Computed values

Task: estimate the rVV10 result for a two-dimensional crystal of Mo$_{3}$S$_{3}$SeTe$_{2}$ (Cm, #8) (1 layer).
Answer: theoretical minimum direct energy gap 1.308 eV

Task: estimate the HSE06 result for the (100) surface of CaPtH4 (Immm) (3.9 Å film).
Answer: theoretical minimum direct energy gap 3.635 eV

Q: What does evGW0@PBEsol give for a two-dimensional crystal of Bi$_{2}$S$_{2}$Te (R3m, #160) (2 layers)?
A: The theoretical minimum direct energy gap is 0.959 eV.

Task: estimate the BLYP+D3 result for LiLa$_{2}$O$_{3}$H (010) (Immm, #71) (5.6 Å film).
Answer: theoretical minimum direct energy gap 1.767 eV

Task: estimate the PBEsol result for the (010) surface of YHOS (P21/m) (9.7 Å film).
Answer: theoretical minimum direct energy gap 2.894 eV

Task: estimate the HSE06 result for KCaBrI$_{2}$ (010) (P2$_{1}$/m, #11) (4.6 Å film).
Answer: theoretical minimum direct energy gap 5.215 eV

Q: What does LDA give for a two-dimensional crystal of WSTe (Pmma, #51) (1 layer)?
A: The theoretical minimum direct energy gap is 1.369 eV.

Task: estimate the HISS result for Li$_{3}$CuCl$_{4}$ (11$\bar{2}$0) (R3m, #160) (7.6 Å film).
Answer: theoretical minimum direct energy gap 4.935 eV

Q: What does rVV10 give for a two-dimensional crystal of ordered Sn$_{0.5}$Ge$_{0.5}$SSe (P2$_{1}$/m, #11) (3 layers)?
A: The theoretical minimum direct energy gap is 0.259 eV.

Task: estimate the PBEsol result for ordered In$_{1.5}$Al$_{0.5}$NAs (010) (Cm, #8) (5.5 Å film).
Answer: theoretical minimum direct energy gap 0.562 eV

Task: estimate the HSE06@PBE result for the (001) surface of NaH (sodium hydride) (Fm$\bar{3}$m, #225) (14.3 Å film).
Answer: theoretical minimum direct energy gap 4.762 eV

Task: estimate the HISS result for a two-dimensional crystal of Hf$_{3}$SnS$_{8}$ (P2/m, #10) (1 layer).
Answer: theoretical minimum direct energy gap 2.786 eV and hole effective mass m$_{h}$* harmonically averaged over directions 0.420 m₀

Q: What does HISS+SOC give for Cs$_{2}$SiH$_{6}$ (Fm$\bar{3}$m, #225)?
A: The theoretical minimum direct energy gap is 4.202 eV.

Task: estimate the evGW0@r2SCAN result for Sn$_{2}$PtS$_{6}$ (R$\bar{3}$, #148).
Answer: theoretical minimum direct energy gap 3.022 eV

Q: What does LAK give for the (001) surface of TlCl (Fm-3m) (19.0 Å film)?
A: The theoretical minimum direct energy gap is 3.257 eV.
In experiments on bulk TlCl (CsCl structure, Pm-3m), the smallest direct gap is 3.41 eV (4.2 K, X6+ to X6-).

Task: estimate the BEEF-vdW result for Zn3STe2 (Imm2).
Answer: theoretical minimum direct energy gap 1.046 eV

Q: What does HSE06 give for Mg$_{2}$ZnO$_{3}$ (Ama2, #40)?
A: The theoretical minimum direct energy gap is 3.686 eV.

Q: What does optB88-vdW give for AgInSe2 (Pna21) (remark: doubtful: the gap is so narrow that the bands may be crossed or inverted)?
A: The theoretical minimum direct energy gap is 0.073 eV.
Measurements on AgInSe2 (I-42d) find a band gap of 1.18 eV.

Task: estimate the r2SCAN+D3(BJ) result for a sheet of LaH2Cl (R-3m) (2 layers).
Answer: theoretical minimum direct energy gap 3.162 eV

Q: What does HSE12s give for orthorhombic inverse perovskite Sr$_{3}$SiO (001) (3.5 Å film)?
A: The theoretical minimum direct energy gap is 0.289 eV.
In experiments on Sr3SiO (Pnma), the optical gap is 0.84 eV (from a Tauc plot for a direct gap, at room temperature, by diffuse reflectance, on a pressed powder).

Task: estimate the rev-vdW-DF2 result for a sheet of PbO (Pnma) (1 layer).
Answer: theoretical minimum direct energy gap 2.398 eV
When bulk PbO (P4/nmm) is measured, the smallest direct gap is 2.84 eV (300 K, optical absorption).

Task: estimate the r2SCAN result for ordered PbS$_{0.2}$Se$_{0.4}$Te$_{0.4}$ (100) (I4mm, #107) (9.3 Å film).
Answer: theoretical minimum direct energy gap 1.010 eV

Task: estimate the HSEsol result for ordered In$_{0.8}$Ga$_{0.2}$As (100) (I$\bar{4}$, #82) (14.2 Å film).
Answer: theoretical minimum direct energy gap 1.355 eV
In experiments on In0.8Ga0.2As (alloy, zinc blende, F-43m), the band gap is 0.55 eV (film, 77 K, photoluminescence).

Task: estimate the sX-LDA result for ordered BeHg$_{0.5}$Zn$_{1.5}$S$_{3}$ (100) (C2, #5) (5.6 Å film).
Answer: theoretical minimum direct energy gap 2.946 eV